| Compound | Symmetry | System | Method | Computed band gap [eV] | experiment |
|---|---|---|---|---|---|
| tetragonal ScPd2Cu | P4/mmm | - | MS2 | 0.00 | - |
| orthorhombic NaTl3Br4 | Cmmm | ε_[010] = +2%, uniaxial | r2SCAN | 2.44 | - |
| tetragonal PbMgSSe | P-4m2 | with the lattice vectors of CdMgSSe | GW (G0W0@r2SCAN) | 0.91 | - |
| tetragonal ordered AgIn0.5Al0.5Se2 | I-4 | - | HSE06 | 1.60 | - |
| Mg3Zn2O5 | I4/mmm | at 6 GPa | r2SCAN | 3.03 | - |
| orthorhombic LiMgInO3 | Imm2 | - | ωB97X | 9.12 | - |
| orthorhombic Ag2GeS3 | Cmc21 | - | r2SCAN | 0.94 | band gap 1.98 eV (optical absorption edge) |
| RhAl | P4/mmm | - | LAK | 0.00 | - |
| TiTa3Si2 | Fmm2 | - | r2SCAN+SOC | 0.00 | - |
| rhombohedral LiF3 | R-3m | - | DD-r2SCANH | 7.16 | - |
| monoclinic ordered PbS0.25Te0.75 | C2/m | - | LC-ωPBE | 4.73 | - |
| monoclinic ordered Ba0.5Sr1.5MgAs2 | Cm | ε_[001] = -0.75%, uniaxial | PBEsol | 1.06 | - |
| tetragonal Fe2Pd3Au | P4/mmm | - | PBEsol+DMFT | 0.00 | - |
| cubic Cs2LiAlCl6 | Fm-3m | at 1 GPa | r2SCAN+D4 | 4.79 | - |
| CaScCu2Pb2 | P-3m1 | - | HISS | 0.00 | - |
| tetragonal RbCl2F | P4/mmm | ε_[100] = +1%, uniaxial | SCAN | 2.64 | - |
| tetragonal Tl3BiSe4 | I4/mmm | - | PBEsol | 0.00 | - |
| tetragonal ScPd5P | P4/mmm | - | r2SCAN+D3(BJ) | 0.00 | - |
| monoclinic Cu2SiS3 | - | - | PBE0 | 3.23 | band gap 2.56 eV (powder) |
| rhombohedral InAu2Sb | R-3m | ε_[1-100] = +1.6%, uniaxial | r2SCAN | 0.00 | - |
| tetragonal lead(IV) sulfide (PbS2) | I4/mcm | - | HSE06 | 0.55 | - |
| orthorhombic InCu | Pmma | - | HSE06 | 0.00 | - |
| monoclinic CuAgSn2N2O2 | Pm | with the lattice vectors of CuAgGe2N2O2 | PBEsol | 0.00 | - |
| YScSe2O6F2 | Pm | - | vdW-DF-cx | 3.78 | - |